DFT results

DFT (r2SCAN) gives gamma-CuTi-type ZrAg a volume per atom of 20.0 A^3/atom. As measured, it has a volume of 19.85 Å³/atom (diffraction).
r²SCAN+U gives CoFe₃(PO₄)₄ [No. 6] (remark: without scattering by spins) a lattice thermal conductivity along the a axis at 300 K from the Boltzmann transport equation with r2SCAN+U of 6.88 W/m-K, a r2SCAN+U phonon thermal conductivity in the b direction at 300 K from the Boltzmann transport equation of 6.77 W/m-K, a c-axis lattice thermal conductivity at 300 K from the Boltzmann transport equation with r2SCAN+U of 6.86 W/m-K, a phonon thermal conductivity κph in the direction where it is highest, from the Boltzmann equation with r2SCAN+U at 300 K of 6.92 W/m-K and a κl,avg (300 K, isotopically pure, BTE, r²SCAN+U) of 6.84 W/m-K.
r²SCAN+U with independent particles and r²SCAN+U's gap, at long wavelengths predicts that CuV₂O₆ [No. 2] has a static birefringence Δn (IPA) of 0.349 and a long-wavelength refractive index (IPA) of 2.46.
r²SCAN, at 300 K with vibrations gives Gd2Ni7 [R-3m] a vibrationally corrected r²SCAN volume at 300 K of 14.11 A^3/atom. In the lab, Gd2Ni7 (R-3m) shows a volume of 14.26 Å³/atom (diffraction).
DFT (r2SCAN) predicts that ScHfTi₆N₈ [No. 225] has a bulk elastic modulus of 278 GPa.
HSEsol gives Na₂CuAs [No. 63] a theoretical minimum direct band gap of 1.33 eV, a theoretical band gap in the presence of spin-orbit coupling of 1.22 eV, a density ρ of 3.72 g/cm³ and a formation energy with respect to competing phases of -33 meV/atom.
r²SCAN+rVV10 predicts that scheelite-type KReO₄ has a bulk elastic modulus of 30 GPa. In the lab, it shows a bulk modulus of 18 GPa.
DFT (r2SCAN) predicts that Mn₂VO₅ [No. 15] has a maximum local magnetic moment of 3.95 μB, a net magnetization of 0.00 T and an energy of the lowest non-ferromagnetic order relative to the ferromagnetic state of -36 meV per magnetic atom.
r²SCANh predicts that SrZrO3 [Pnma] (remark: without LO-TO splitting) has a highest optical phonon frequency at Γ of 800 cm^-1.
AMSET without the carriers' screening of phonons (r²SCAN's bands fitted to HSE06's, with spin-orbit coupling) predicts that rutile GeO2 [P42/mnm] has a μp at 900 K from AMSET of 2 cm2/V·s, a p-type PF_max (AMSET, 900 K) of 2.4 μW/(cm K²), a Seebeck coefficient calculated with AMSET at 900 K and a hole concentration of 10¹⁹ cm⁻³ of 443 uV/K, a dimensionless figure of merit at 900 K, optimized over hole concentration, for an assumed phonon thermal conductivity of 0.18, an AMSET hole mobility along the second-best axis at 900 K of 2 cm2/V·s and a Fröhlich scattering rate for holes in the pristine material at 900 K of 614.5 per ps.
perturbation theory (r²SCAN) predicts that cuprite (Cu₂O) has an AMSET input high-frequency relative permittivity of 8.3.
DFT (r2SCAN) gives Ni3RhGa4 [R3] a ΔHf of -0.44 eV atom⁻¹.
Boltzmann equation in r²SCAN+U gives Fe4O3F5 [Cmcm] an off-diagonal share of the phonon thermal conductivity at 300 K in an r2SCAN+U BTE calculation of 12.49 % and an average frequency-normalised phonon broadening at 300 K at the r2SCAN+U level of 2.3 %.
DFT (r2SCAN) gives La₂CrO₆ [No. 15] a bulk elastic modulus of 109 GPa.
r²SCAN+rVV10 predicts that AlSiO₃ [No. 162] has a net spin moment of 0.00 Bohr magnetons per atom.
DFT (r2SCAN) predicts that BaMg₂Ag₃ [No. 63] has a bulk elastic modulus of 39 GPa.
DFT (r2SCAN) gives CeV₂O₅ (021) [No. 63] a specific surface energy of 1.03 J/m2.
DFT (r2SCAN) predicts that ZnAl₁₀O₁₆ [No. 160] has a κL along a at 300 K (BTE, r2SCAN) of 21.96 W/m-K, a BTE-calculated b-direction phonon thermal conductivity κph at 300 K in r2SCAN of 21.96 W/m-K, a lattice thermal conductivity along [001] at 300 K obtained by solving the BTE with r2SCAN force constants of 22.12 W/m-K, a phonon mean free path at 50% cumulative lattice thermal conductivity at 300 K (BTE, r2SCAN) of 109.8 nm, an average LTC at 300 K excluding isotope scattering, from r2SCAN Boltzmann transport calculations of 22.59 W/m-K and a four-phonon (4ph) share of scattering among the phonons responsible for heat transport at 300 K from the Peierls–Boltzmann equation in r2SCAN of 2.2 %.
DFT (r2SCAN) gives perovskite ErVO₃ a shear modulus G of 95 GPa and a Young's modulus of elasticity of 247 GPa.
DFT (r2SCAN) gives Ra₃Ru₂O₉ [No. 167] a ΔHf of -1.98 eV atom⁻¹.
r²SCAN+U gives Y₃AlO [No. 221] a bulk elastic modulus of 89 GPa.
DFT (r2SCAN) predicts that Li₄ReO₅ [No. 87] has a volume per atom of 8.6 A^3/atom.
DFT (r2SCAN) predicts that Sr3Al8 [Immm] has a width of the photon-energy interval showing hyperbolic behaviour of 0.14 eV, a CIE 1976 a,b chroma of 2, a CIE 1976 lightness (L*) of 80, an a* (CIE 1976 L*a*b*) of -2, a b* of -1 and a lowest plasma energy Ep over electric-field directions of 1.65 eV.
r²SCAN+rVV10 gives Tm₃InO [No. 221] a volume per atom of 20.0 A^3/atom.